Computed values

Formula & Symmetry & Case & Method & Remark & Formation energy from the elements [eV atom⁻¹] & observed \\
\hline
hexagonal VIrGa & P$\bar{6}$2m & - & HSE06 & doubtful: it includes the strain energy of another functional's geometry & -0.60 & - \\
Na2PSe3 & Cmce & - & HSE06 & doubtful: it includes the strain energy of another functional's geometry & -0.81 & - \\
Hg2ZnCdS4 & Cm & - & PET-OMat-S (machine-learned potential) & - & -0.41 & - \\
Pb4Sn4Se2Te3S3 & C2/m & - & r2SCAN & - & -0.45 & - \\
Sr3CaO4 & Pm-3m & - & LDA & - & -3.09 & - \\
monoclinic Ba$_3$LaS$_4$ & P2/c & - & r2SCAN+SOC & doubtful: it includes the strain energy of another functional's geometry & -2.42 & - \\
trigonal CsNa$_5$Bi$_2$ & P3m1 & - & r2SCAN & - & -0.48 & - \\
monoclinic Rb$_8$Pt$_2$AsP$_3$ & Cm & - & PBEsol & - & -0.32 & - \\
monoclinic Cd$_4$SeTe$_2$S & Pm & - & BLYP & doubtful: it includes the strain energy of another functional's geometry & -0.55 & - \\
Mg2NiAg & P4/mmm & - & PET-OMat-S (machine-learned potential) & - & -0.19 & - \\
monoclinic Cd$_2$Zn$_2$Se$_3$Te & C2 & - & HSE06 & doubtful: it includes the strain energy of another functional's geometry & -0.74 & - \\
Hf2PSe & R3m & - & SCAN+rVV10 & - & -1.25 & - \\
hexagonal RhAl$_6$Ge$_2$ & P$\bar{6}$2m & - & r2SCAN+SOC & - & -0.25 & - \\
orthorhombic IrNi$_5$PtAg & I2$_1$2$_1$2$_1$ & - & PET-OMat-S (machine-learned potential) & - & 0.08 & - \\
monoclinic Fe$_4$Pt$_3$Pd$_2$ & C2/m & - & vdW-DF-C09 & doubtful: it includes the strain energy of another functional's geometry & -0.11 & - \\
orthorhombic NbV$_2$C & Cmcm & - & PBEsol & - & -0.42 & - \\
monoclinic Zr$_2$SeS & Pc & - & optB88-vdW & - & -1.59 & - \\
orthorhombic HfZr$_5$Si$_3$ & Amm2 & - & r2SCAN & - & -0.78 & - \\
orthorhombic VCr$_3$ & Cmcm & - & LDA & doubtful: it includes the strain energy of another functional's geometry & -0.06 & - \\
monoclinic BaSrRu$_2$Te$_2$O$_{12}$ & C2 & - & mBEEF & doubtful: it includes the strain energy of another functional's geometry & -1.83 & - \\
rhombohedral Hg$_3$ZnSe$_2$Te$_2$ & R3m & - & AM05 & doubtful: it includes the strain energy of another functional's geometry & -0.20 & - \\
rhombohedral CoSe & R$\bar{3}$m & 2D form, 1 layer & r2SCAN & doubtful: it includes the strain energy of another functional's geometry & -0.13 & - \\
AuCu3-type YPd$_3$ & - & - & LDA & doubtful: it includes the strain energy of another functional's geometry & -0.87 & formation enthalpy -316 kJ/mol (direct synthesis calorimetry) \\
orthorhombic BaSrNi$_2$Pb$_6$ & Amm2 & - & PET-OMat-S (machine-learned potential) & - & -0.25 & - \\
monoclinic Ca$_4$Al$_3$GaO$_{10}$ & Cm & - & r2SCAN & - & -3.18 & - \\
PtAg5 & P4/mmm & - & r2SCAN+SOC & doubtful: it includes the strain energy of another functional's geometry & 0.00 & - \\
tetragonal Pt$_2$Pd$_8$MgInGe$_2$ & I4/mmm & - & PBEsol & - & -0.49 & - \\
cubic TaNb$_3$Ru$_{12}$ & Im$\bar{3}$m & - & r2SCAN & - & -0.17 & - \\
monoclinic Sr$_4$Mg$_4$Ga$_3$Sn & Pm & - & PBEsol & - & -0.39 & - \\
rhombohedral CaMgSbI & R$\bar{3}$m & 2D form, 1 layer & rMS-RPBEl & doubtful: it includes the strain energy of another functional's geometry & -1.07 & - \\
Sc6Te3SeS2 & C2/m & - & HSE06 & doubtful: it includes the strain energy of another functional's geometry & -1.63 & - \\
BaLaAu2Zn2 & P-3m1 & - & OFR2 & doubtful: it includes the strain energy of another functional's geometry & -0.63 & - \\